formula & space group & case & measured & functional & remark & result \\
\hline
ordered W$_{0.5}$Mo$_{0.5}$SeTe & P$\bar{6}$m2, hexagonal & Se-site Sb, 1 of 8 replaced & - & LDA & doubtful: it includes the strain energy of another functional's geometry & ΔE$_{sub}$ 1.58 eV \\
GaP & P3m1 & Si substituting for P, 1 in 18 & - & PBE & - & lattice parameter a 3.887 angstrom; lattice constant c 6.405 angstrom; average distance from the dopant site to its 4 nearest neighbors 2.387 angstrom; relative change in volume per atom 0.436 % \\
Al$_{4}$CuRu & R$\bar{3}$m, rhombohedral & neutral Al vacancy (10-fold site), 24-atom supercell, referenced to the pure elements & - & BLYP & doubtful: it includes the strain energy of another functional's geometry & defect formation enthalpy ΔH$_{f}$ 1.94 eV \\
lead(II) bromide & R$\bar{3}$m, rhombohedral & - & PbBr2 (Pnma): formation enthalpy -278.7 kJ/mol, or -0.9628 eV/atom (standard enthalpy quoted from a thermochemical table) & rev-vdW-DF2 & - & formation energy -1.13 eV per atom \\
Pd$_{5}$PtSi$_{3}$ & Amm2, orthorhombic & (010)-oriented surface, 11.2 Å thick film & - & PBE & - & work function φ 4.68 eV \\
Pb2SSe & P3m1 & (11-20) surface, 7.6 Å film & - & PET-OMat-S (machine-learned potential) & - & specific surface energy 0.10 J/m2 \\
ordered W$_{0.5}$Mo$_{0.5}$Si$_{2}$ & C2/m, monoclinic & (100)-oriented surface, 12.2 Å thick film & - & r2SCAN & - & electronic DOS in a window of about ±0.2 eV centered on the Fermi energy 0.415 states/eV per atom \\
CoFeNb$_{8}$Si$_{2}$ & P422, tetragonal & - & - & r2SCAN & - & electronic DOS in a window of about ±0.4 eV centered on the Fermi energy 0.884 states/eV per atom; Nb$_{4}$FeSi–Nb$_{4}$CoSi mixing energy (P4/mcc endmembers as reference) -1.707 meV/atom \\
ordered WS$_{1.5}$Se$_{0.5}$ & R3m, rhombohedral & neutral W vacancy (next to 6 S), 24-atom supercell, referenced to the pure elements & - & r2SCAN+D3(BJ) & - & defect formation enthalpy ΔH$_{f}$ 6.52 eV \\
CdBaSbF & P4/nmm, tetragonal & (100)-oriented surface, 9.3 Å thick film & - & PBE & doubtful & minimum distance between any two atoms 2.532 angstrom \\
titanium dioxide & - & film with its surfaces parallel to the (001) planes, approximately 9 Å thick, with S on the outermost O sites & - & LDA & - & valence band maximum below the vacuum level 7.18 eV \\
Sn$_{8}$AuPt & C222, orthorhombic & (010)-oriented surface, 5.9 Å thick film & - & PBE & doubtful & electronic DOS in a window of about ±0.2 eV centered on the Fermi energy 0.198 states/eV per atom \\